Simulation summary

- HgMgSeTe (R3m): MACE-MPA-0 (machine-learned potential) polycrystalline shear modulus in the Voigt-Reuss-Hill approximation 13.75 GPa, isotropic Young's modulus in the Voigt–Reuss–Hill (VRH) scheme 36.71 GPa, elastic constant C11 61.63 GPa, elastic constant C12 28.23 GPa, elastic constant C13 23.06 GPa, elastic constant C33 62.96 GPa
- Ti₂IrPdSi₄ (Pm), +0.75% strain applied along the [010] axis: r²SCAN first-shell Ir bond distance (max.) 2.646 Å, average transverse strain -0.358 %
- WO3 (Cmcm), +0.8% biaxial strain in the (010) plane: PET-OMAD-S (machine-learned potential) mean atomic volume 14 Å³/atom [experiment: unstrained WO3 (P21/c): volume 13.24 Å³/atom (diffraction)]
- Mn₂Au (Cmcm): LDA net spin moment 0.0 μB per atom
- Sr₂BiTaO₆ (R-3): PBE0@PBE calculated energy gap 4.2 eV
- Ba₂ZrTiO₆ (P4mm), cell parameters taken from Pb₂ZrTiO₆: LDA lowest zone-center optical phonon frequency (negative if imaginary) -63.15 1/cm, average high-frequency dielectric constant 5.528, direction-averaged n(0) 2.351, ne − no -0.092
- Cs2AuBiBr6 (P4/mmm), at 4 GPa: PBE (remark: doubtful) density of electronic states g(E) within roughly 0.2 eV on either side of the Fermi level 0.149 states/eV per atom
- In₃GaN₄ (Pm), (001) in-plane biaxial strain of -0.75%: LDA strain energy per atom 1.512 meV per atom, direction-averaged in-plane stress σip (positive for tension) -1.990 GPa
- V₃S₄Se₂ (P-3m1), uniaxial ε_[11-20] = +1.5%, ε⊥ = 0: PBE+D3(BJ) electron spin polarization in an energy window around EF 1.26 %, maximum local spin moment 0.485 μ_B, strain energy per atom 1.397 meV per atom, uniaxial tensile stress (negative in compression) 2.227 GPa
- Al₂TeSe (R3m): MACE-MPA-0+D3(BJ) (machine-learned potential) B0 30 GPa
- Au₂BiGaO₄ (P-3m1): HSE06 calculated energy gap 1.4 eV
- YTaO₄ (P-4m2), external pressure of 6 GPa: GW (G0W0 from LDA) calculated direct gap Eg,dir 4.479 eV [experiment: YTaO4 (C2/c) at ambient pressure: optical gap 5.0 eV (single crystal, absorption edge from Tauc plots of polarized transmittance)]
- Ga₃Al₃Sb₄As₂ (Pmm2): LDA (remark: doubtful: the gap is so narrow that the bands may be crossed or inverted) calculated direct gap Eg,dir 0.314 eV
- Ba2TiSnO6 (Amm2): r²SCAN (remark: doubtful) orientationally averaged effective hole mass (harmonic average) 1.168 m0
- Ga4PAsSb2 (I-4): LDA mean atomic volume 24 Å³/atom
- AgCoAl₂ (R3m): PBE net spin moment 0.3 μB per atom
- In2GaAlS6 (P-6m2): PBE effective mass of electrons 0.10 m0
- Ti₂TaNbN₄ (Pmm2): optB88-vdW formation energy -1.6 eV atom⁻¹
- ZnHfO3 (R3c), +4.5% shear strain between [11-20] and [0001]: PBEsol mean nearest-neighbour (NN) spacing 1.996 Å, minimum first-shell distance around Zn 1.976 Å, first-shell Zn bond distance (max.) 2.007 Å
- Pd₂Ni₂SiGe₃ (Pm), under biaxial strain of +3% in the (001) plane, other dimensions fixed: PBEsol mean nearest-neighbour (NN) spacing 2.419 Å, minimum first-shell distance around Ge 2.427 Å, first-shell Ge bond distance (max.) 2.962 Å
- GaAl₂N₃ (Cm), Cm configuration, 39% heteroatomic pairs: PBE formation energy -1.1 eV atom⁻¹
- CdZnO₂ (Pmc2₁), (010) in-plane biaxial strain of +0.75%: PET-OMat-S (machine-learned potential) mean atomic volume 15 Å³/atom
- low cristobalite (SiO₂), external pressure of 3 GPa: PBE+D3(BJ)-ATM (remark: without LO-TO splitting) maximum zone-center phonon frequency (no LO-TO splitting) 1125 1/cm [experiment: SiO2 (P41212) at ambient pressure: highest zone-centre phonon 1196 cm⁻¹ (powder, infrared spectroscopy)]
- Zr₄CN₃ (Cmmm), (001) in-plane biaxial strain of -0.75%: PBE first-shell N bond distance (max.) 2.322 Å, strain perpendicular to the (001) plane 0.488 %
- In₄P₂AsSb (Pmm2), +1.5% strain applied along the [010] axis: PBE strain energy per atom 1.209 meV per atom, uniaxial tensile stress (negative in compression) 0.943 GPa
- Hf₂MoWSi₈ (C222): PBE formation energy -0.4 eV atom⁻¹
- Co2Pt2SiGe (P-6m2): r²SCAN (remark: doubtful) mean atomic volume 13 Å³/atom
- Si4Ge3C (P-43m): PBEsol B0 95 GPa
- La₂FeAlO₆ (Fm-3m), external pressure of 5 GPa: HSE06 net spin moment 0.3 μB per atom
- HfZrPtP (P2₁/m): MACE-MPA-0 (machine-learned potential) mean atomic volume 18 Å³/atom
- Al₄TeSe₂S (P3m1): PBE+D3(BJ) effective mass of electrons 0.47 m0
- HfGe₄SiN₈ (C2/m): rev-vdW-DF2 orientationally averaged effective hole mass (harmonic average) 0.398 m0